With r²SCAN+rVV10, we obtain for triclinic Cd1 Ge2 O5 [P-1, No. 2] a lattice thermal conductivity along the a axis at 300 K from the Boltzmann transport equation with r2SCAN of 4.21 W m-1 K-1, a κph(300 K) parallel to b from the Peierls–Boltzmann equation at the r²SCAN level of 4.02 W m-1 K-1, a c-axis lattice thermal conductivity at 300 K from the Boltzmann transport equation with r2SCAN of 4.40 W m-1 K-1, a phonon MFP at 50% of cumulative κL at 300 K from the Boltzmann transport equation with r2SCAN of 19.6 nm, a lattice contribution to the thermal conductivity at 300 K (directional average, single isotope per element, r2SCAN + BTE) of 4.41 W m-1 K-1 and a four-phonon contribution to the total scattering rate of heat-carrying phonons at 300 K (BTE, r2SCAN) of 11.0 %.
Experiment gives YPdSb (F-43m) a thermal conductivity of 2.4 W/(m K) (300 K, lattice part). With DFT (r2SCAN), we obtain for half-Heusler YPdSb a lattice thermal conductivity along the a axis at 300 K from the Boltzmann transport equation with r2SCAN of 7.14 W m-1 K-1, a κph(300 K) parallel to b from the Peierls–Boltzmann equation at the r²SCAN level of 7.14 W m-1 K-1, a c-axis lattice thermal conductivity at 300 K from the Boltzmann transport equation with r2SCAN of 7.14 W m-1 K-1, a phonon MFP at 50% of cumulative κL at 300 K from the Boltzmann transport equation with r2SCAN of 28.1 nm, a lattice contribution to the thermal conductivity at 300 K (directional average, single isotope per element, r2SCAN + BTE) of 7.31 W m-1 K-1 and a four-phonon contribution to the total scattering rate of heat-carrying phonons at 300 K (BTE, r2SCAN) of 9.6 %.